We ran a hydrogen-like model (on r2SCAN+rVV10's band mass) on Cu$_{\mathrm{i}}$ in rhombohedral As$_2$Te$_3$ (remark: a hydrogen-like estimate) and found that its defect donor level below the conduction band edge is 0.00 eV and its deepest defect level measured from the nearest band edge is 0.00 eV. We ran r2SCAN meta-GGA on the (100) surface of rock-salt TiN in Fm-3m and found that its ΔE_CO* (r2SCAN) is -0.71 eV. We ran r2SCAN+rVV10 on a LaSbO$_4$(012) slab in P2$_1$/c and found that its surface energy σ is 1.2 J m-2. When PrAgSb2 in P4/nmm is calculated with r2SCAN+rVV10, the calculated density is 7.93 g/cc, the energy above the lowest-energy combination of other phases is -70 meV/atom and the density of states at the Fermi energy is 0.20 per eV per atom. When AgHf2N in Cmcm is calculated with HSE06 hybrid DFT, the ΔH$_f$ is -0.9 eV per atom. We ran r2SCAN meta-GGA on Cr47C48Sb in P-62m and found that its net spin moment is 0.0 μ_B/atom. When CaBi$_2$Te$_4$ in R-3m is calculated with HSE06 hybrid DFT, the calculated smallest direct gap is 1.24 eV. When the (10-11) surface of B6As in R-3m is calculated with r2SCAN+rVV10 (remark: about 0.5 eV less on a face of like energy), the electron affinity (semilocal DFT) is 3.93 eV and the ionization potential (semilocal DFT) is 6.79 eV. Experimentally, ZnSiAs2 (I-42d) has a band gap of 1.7 eV. When chalcopyrite ZnSiAs$_2$ in I-42d is calculated with r2SCANh, the calculated band gap is 1.9 eV. When a hexagonal ZnTiO$_3$(0001) slab is calculated with the study of adsorption in HSE06 (starting from r2SCAN's structures), the ΔE$_{ads}$(OH) at the HSE06 level is 2.38 eV. When Sc$_3$In$_2$Ga in P4/mmm is calculated with r2SCAN meta-GGA, the calculated density is 5.71 g/cc, the energy above the lowest-energy combination of other phases is 19 meV/atom, the crystal binding energy relative to isolated atoms is 3.87 eV per atom and the density of states at the Fermi energy is 0.56 per eV per atom. When ilmenite ZnSnO$_3$ is calculated with HSE06 hybrid DFT (remark: the crystal is unstable), the reaction energy for O$_2$ evolution is 4.75 eV per molecule.